## Fe2Pt2CuNi2 (space group No. 12)
PET-OMat-S (machine-learned potential) results
atomic volume: 12.3 Å^3/atom

## TmZnIn (space group No. 194)
MACE-MPA-0 (machine-learned potential) results
atomic volume: 22.0 Å^3/atom

## IrF4 (space group No. 43)
PBEsol results
atomic volume: 13.0 Å^3/atom

## Lu3CuO6 (space group No. 2), +1.5% strain applied along the [010] axis
r²SCAN results
atomic volume: 12.4 Å^3/atom

## V8Ge (space group No. 139)
BEEF-vdW results
atomic volume: 13.6 Å^3/atom

## Zr4Pd5In (space group P4/mmm), +1% uniaxial strain along [110]
HSE06 results
atomic volume: 18.6 Å^3/atom

## TiNiAl6 (space group No. 5), -1.6% strain applied along the [100] axis
PBEsol results
atomic volume: 14.6 Å^3/atom

## Li2Lu2Pd2PbSi (space group No. 160)
HSE06 results
atomic volume: 17.5 Å^3/atom

## LaAlTeSe (space group No. 6)
PBEsol results
atomic volume: 26.2 Å^3/atom

## ScMo2AlIn3 (space group No. 65), ordered Cmmm structure with 50% unlike-atom pairs
r²SCAN results
atomic volume: 19.1 Å^3/atom

## gamma-Li3PO4
r²SCAN results
atomic volume: 9.8 Å^3/atom
lab value: volume = 9.93 Å³/atom (diffraction)

## FeCo2NiPd (space group No. 2), ordered P-1 structure with 80% unlike-atom pairs
PBEsol results
atomic volume: 11.5 Å^3/atom